DFT results

CsCeCdSe₃ in Cmcm, orthorhombic was studied in r2SCAN0, where its cell volume per atom equals 34.0 Å3/atom. When it is measured, the volume is 32.91 Å³/atom (153 K, diffraction).
Within rev-vdW-DF2, Heusler Ni2TiGa in Fm-3m is found to have a cell volume per atom of 12.6 Å3/atom. When it is measured, the volume is 12.71 Å³/atom (diffraction).
defect chalcopyrite mercury gallium sulfide in I4̄, tetragonal was studied in MS2, where its cell volume per atom equals 22.9 Å3/atom. As measured, it has a volume of 22.21 Å³/atom (diffraction).
D022 titanium trialuminide in I4/mmm, tetragonal was studied in revTPSS, where its cell volume per atom equals 15.6 Å3/atom.
Within SCAN, blythite (Mn₅Si₃O₁₂) is found to have a cell volume per atom of 10.2 Å3/atom. In the lab, it shows a volume of 10.40 Å³/atom (diffraction).
Within LAK, CsCl-type TmCd in Pm3̄m, cubic is found to have a cell volume per atom of 26.2 Å3/atom. When it is measured, the volume is 24.21 Å³/atom (diffraction).
ZrPd in Cmcm was studied in SCAN, where its cell volume per atom equals 18.9 Å3/atom.
Within HSE06+D3, Co2MnGe in Fm-3m is found to have a cell volume per atom of 11.2 Å3/atom.
CeNi2Al3 in P6/mmm was studied in LAK, where its cell volume per atom equals 16.8 Å3/atom.
BaFeSi4O10 in P4/ncc was studied in r2SCAN0, where its cell volume per atom equals 14.2 Å3/atom. Experimentally, it has a volume of 14.19 Å³/atom (diffraction).
Within vdW-DF2, CaZn₂P₂ in P3̄m1, trigonal is found to have a cell volume per atom of 20.8 Å3/atom. Experimentally, CaZn2P2 (P-3m1) has a volume of 19.31 Å³/atom (diffraction).
rhombohedral silver tantalate in R3c, rhombohedral was studied in rVV10, where its cell volume per atom equals 12.6 Å3/atom. Experiment gives it a volume of 12.10 Å³/atom (diffraction).
α-trilithium borate was studied in r2SCAN+D3, where its cell volume per atom equals 8.4 Å3/atom. When it is measured, the volume is 8.74 Å³/atom (diffraction).
rock-salt stannous telluride was studied in GGA-PBEsol, where its cell volume per atom equals 31.0 Å3/atom. When SnTe (Fm-3m) is measured, the volume is 31.55 Å³/atom (diffraction).
Within DFT-LDA, bismuth orthoniobate (BiNbO₄) in Pnna, orthorhombic is found to have a cell volume per atom of 13.4 Å3/atom. In experiments on it, the volume is 13.83 Å³/atom (diffraction).
hexaindium heptasulfide (In₆S₇) in P2₁/m, monoclinic was studied in RPBE, where its cell volume per atom equals 25.4 Å3/atom. When In6S7 (P21/m) is measured, the volume is 22.86 Å³/atom (diffraction).
cementite-type Pd₃Si was studied in MACE-MPA-0 (a learned potential that was trained on PBE), at its own relaxed structure and not DFT's, where its cell volume per atom equals 14.9 Å3/atom.
Within r2SCAN meta-GGA, L12 ErPt₃ is found to have a cell volume per atom of 16.8 Å3/atom. Experiment gives it a volume of 16.63 Å³/atom (diffraction).
Within HSEsol, PrB6 in Pm-3m is found to have a cell volume per atom of 9.9 Å3/atom. In experiments on PrB6 (Pm-3m), the volume is 10.00 Å³/atom (diffraction).
rhodochrosite (MnCO3) in R-3c was studied in r2SCANh, where its cell volume per atom equals 10.2 Å3/atom. Measurements on MnCO3 (R-3c) find a volume of 10.29 Å³/atom (295 K, diffraction).
Within RPBE, Tl6SeI4 in P4/mnc (remark: it relaxed far from the starting structure) is found to have a cell volume per atom of 50.5 Å3/atom. Experiment gives Tl6SeI4 (P4/mnc) a volume of 37.04 Å³/atom (diffraction).
Within GGA-PBE, cubic gadolinium sesquioxide is found to have a cell volume per atom of 16.0 Å3/atom. As measured, it has a volume of 15.80 Å³/atom (293 K, diffraction).
Mn₃B₄ in Immm, orthorhombic was studied in PET-OMATPES (a learned potential that was trained on r2SCAN), at its own relaxed structure and not DFT's, where its cell volume per atom equals 8.1 Å3/atom. Experiment gives it a volume of 8.24 Å³/atom (diffraction).
RbInS₂ in C2/c, monoclinic was studied in revTPSS, where its cell volume per atom equals 30.5 Å3/atom. Measurements on RbInS2 (C2/c) find a volume of 29.33 Å³/atom (diffraction).
selenium(IV) chloride (SeCl₄) in C2/c, monoclinic was studied in vdW-DF3-opt2, where its cell volume per atom equals 25.9 Å3/atom. In experiments on SeCl4 (C2/c), the volume is 27.18 Å³/atom (diffraction).
Within r2SCAN-L, beta-sodium disulphide is found to have a cell volume per atom of 21.6 Å3/atom. Measurements on Na2S2 (R-3m) find a volume of 26.23 Å³/atom (diffraction).
Within SCAN, Ba₂B₁₀O₁₇ in P1̄, triclinic is found to have a cell volume per atom of 10.6 Å3/atom. Experimentally, it has a volume of 10.64 Å³/atom (296 K, diffraction).
Within rVV10, Fe2P-type Pt₂Ge in P6̄2m, hexagonal is found to have a cell volume per atom of 16.4 Å3/atom.
USi3 in Pm-3m was studied in r2SCAN+D4, where its cell volume per atom equals 16.1 Å3/atom. Experimentally, it has a volume of 16.36 Å³/atom (diffraction).
Within PBE+D3, delafossite copper(I) gallium oxide in R3̄m, rhombohedral is found to have a cell volume per atom of 11.1 Å3/atom. When CuGaO2 (R-3m) is measured, the volume is 11.32 Å³/atom (diffraction).
jadarite (NaLiHSiB₃O₈) was studied in rev-vdW-DF2, where its cell volume per atom equals 9.9 Å3/atom. Measurements on it find a volume of 9.90 Å³/atom (298 K, diffraction).
PdPb₂ in I4/mcm, tetragonal was studied in rVV10, where its cell volume per atom equals 25.0 Å3/atom. Experiment gives PdPb2 (I4/mcm) a volume of 22.95 Å³/atom (diffraction).